Simulation summary

compound	space group	case	theory	remark	result	experiment
Re$_3$S$_4$Se$_2$	-	two-dimensional (2D) nanosheet	DFT-PBEsol	doubtful	work function 4.08 eV	-
Li2MgPb	P63/mmc	-	DFT-PBEsol	-	energy of formation -0.23 eV/atom	-
Y4AgHg2In	R-3m	+2.25% shear strain between [0001] and [11-20]	DFT-PBEsol	-	density of states within about 0.2 eV of the Fermi level 1.042 states/eV per atom; energy relative to the unstrained cell 0.983 meV/atom; shear stress 0.558 GPa	-
ZrMnAuIn	P4mm	-	PET-OMat-S (machine-learned potential)	-	volume 19.3 Å³/atom	-
CsCNSe	#62	-	DFT-PBEsol	-	volume 27.1 Å³/atom	-
HfSiO$_4$	#3	-	DFT (r2SCAN)	-	mean electron mass 0.61 m_e	-
HfZrO$_4$	#115	-	rev-vdW-DF2	-	lowest optical phonon at the zone centre (negative if imaginary) 106.6 cm⁻¹	-
gamma-AgI	-	initial space group I$\bar{4}$m2	DFT (LDA)	doubtful: it includes the strain energy of another functional's geometry	energy relative to the P4/nmm structure 9.39 meV/atom	-
AgMg$_2$InSe$_4$	#8	-	DFT-PBE	-	mean distance from the Mg site to its 4 nearest neighbours 2.606 Å	-
CoNi	P4/mmm	-	DFT-PBEsol	-	volume 10.4 Å³/atom	-
CdIn$_2$Se$_4$	#111	+4.5% shear deformation between [110] and [001]	HSE06@PBE	-	calculated band gap 1.58 eV	unstrained CdIn2Se4 (α, P-42m): band gap = 1.55 eV (indirect, photoconductivity)
MgO	Fm-3m	-	DFT-PBEsol	-	volume 9.3 Å³/atom	volume = 9.34 Å³/atom (diffraction)
Pb$_2$HfZrO$_6$	#87	-	SevenNet-0 (machine-learned potential)	-	volume 14.4 Å³/atom	-
YScIr$_4$	#216	-	DFT-PBE	doubtful: it includes the strain energy of another functional's geometry	energy of formation -0.75 eV/atom	-
SiO$_2$	#180	ε$_{biax}$ = -2% in the (0001) plane	DFT-PBEsol	-	calculated smallest direct gap 5.653 eV	unstrained SiO2 (P42/mnm): optical gap = 8.75 eV (single crystal, 290 K, optical absorption threshold)
SrBiO$_2$I	#63	-1.5% [100] uniaxial strain, lateral dimensions fixed	DFT-PBEsol	-	lowest optical phonon at the zone centre (negative if imaginary) 60.89 cm⁻¹	-
Mg4Zn3O7	R3m	-0.5% biaxial strain in the (0001) plane	DFT-PBE	-	energy relative to the unstrained cell 0.593 meV/atom; mean in-plane stress, positive in tension -1.913 GPa	-
In$_2$BSbAs$_2$	#44	ε$_{biax}$ = -2.25% in the (001) plane	HSE06@PBE	-	calculated band gap 0.74 eV	-
Al$_6$N$_5$P	#8	-	SevenNet-0 (machine-learned potential)	-	volume 12.0 Å³/atom	-
CsCl-type MgEr	-	-	DFT (LDA)	-	calculated band gap 0.00 eV	-
Na4Au2SbAs	Amm2	+1.5% biaxial strain in the (100) plane, other dimensions held	HSE06@PBE	-	calculated band gap 0.76 eV	-
Ag$_3$CuIn$_8$	#21	-2.4% [100] uniaxial strain, lateral dimensions fixed	DFT-PBE	-	density of states within about 0.4 eV of the Fermi level 0.394 states/eV per atom; uniaxial stress, positive in tension -1.547 GPa	-
CoNi3Si8	Pmmm	+1.12% shear strain between [001] and [100]	RPBE	-	energy relative to the unstrained cell 0.175 meV/atom; shear stress 0.366 GPa	-
CaZn$_3$O$_4$	#8	-	DFT-PBEsol	-	mean distance from the Ca site to its 4 nearest neighbours 2.167 Å	-